DFT results

Crystal, Symmetry, Case, Functional, Remark, Result, expt.
trigonal BGaInP3, "P3m1, No. 156", -, GGA-PBEsol, -, computed smallest direct gap 0.213 eV, -
hexagonal P2Sc, "P6/mmm, No. 191", -, revPBE, -, formation energy -0.48 eV/atom, -
cubic AlSb, -, -, GGA-PBEsol, -, lattice constant a 6.169 Å; density 4.209 g/cm³; mean distance to the nearest neighbour 2.671 Å; mean distance from Al to its 4 nearest neighbours 2.671 Å, "a = 6.138 Å (zincblende, 300 K), density 4.18 g/cm³ (solid at its melting point)"
tetragonal CMo2NTa2, "I-4m2, No. 119", -, GGA-PBEsol, -, lowest optical phonon at the zone centre (negative if imaginary) 147.3 cm⁻¹; resistivity from phonons at 300 K (in the basal plane) 28.08 μΩ cm; resistivity from phonons at 300 K (along c) 27.74 μΩ cm; electron-phonon coupling constant λ 0.470; electrons' mean free path at 300 K 4.665 nm, -
trigonal Mg2Sb2Sr, "P-3m1, No. 164", -, GGA-PBEsol, -, bulk modulus 41 GPa, -
zinc blende BP, "F-43m, No. 216", +1.5% biaxial strain in the (110) plane, r²SCAN, -, "hole mass (harmonic mean over directions) 0.271 m_e; energy relative to the unstrained cell 7.000 meV/atom; mean in-plane stress, positive in tension 6.422 GPa", -
chalcopyrite LiGaTe2, I-42d, at 2 GPa, GGA-PBEsol, -, elastic constant C13 34.69 GPa; elastic constant C33 49.83 GPa; elastic constant C44 18.07 GPa; Poisson's ratio (Hill average) 0.357; longitudinal speed of sound in a polycrystal 3.299 km/s; transverse speed of sound in a polycrystal 1.554 km/s, -
PtCu3, Pm-3m, -1.2% uniaxial strain along [001], GGA-PBEsol, doubtful, phonon-limited resistivity at 300 K 3.5 μΩ cm, "unstrained PtCu3 (ordered L1_2, Pm-3m): resistivity 2.7 μΩ cm (298 K, phonon part only, residual resistivity subtracted)"
zinc blende GaSb, "F-43m, No. 216", -3% uniaxial strain along [001], GGA-PBEsol, -, bulk modulus 54 GPa, unstrained GaSb (F-43m): bulk modulus 57 GPa
trigonal BGaP2, "P3m1, No. 156", -, r²SCAN, without LO-TO splitting, highest zone-center phonon frequency 713 cm-1, -
damiaoite (In2Pt), -, -, r²SCAN, -, volume 21.9 Å³/atom, volume 21.37 Å³/atom (diffraction)
PdRh, P4/mmm, -, PET-OMAD-S (machine-learned potential), -, volume 14.0 Å³/atom, -
tetragonal O3PbTi, -, -, r²SCAN, -, volume 12.9 Å³/atom, volume 12.63 Å³/atom (diffraction)
hexagonal CHf2Ru, "P63/mmc, No. 194", -, MACE-MPA-0 (machine-learned potential), -, bulk modulus 165 GPa, -
KH, Fm-3m, -, HSE06@PBE, -, computed smallest direct gap 4.479 eV, -
CaC2, I4/mmm, at 15 GPa, GGA-PBE, -, volume 13.4 Å³/atom, CaC2 (P-1) at ambient pressure: volume 16.32 Å³/atom (diffraction)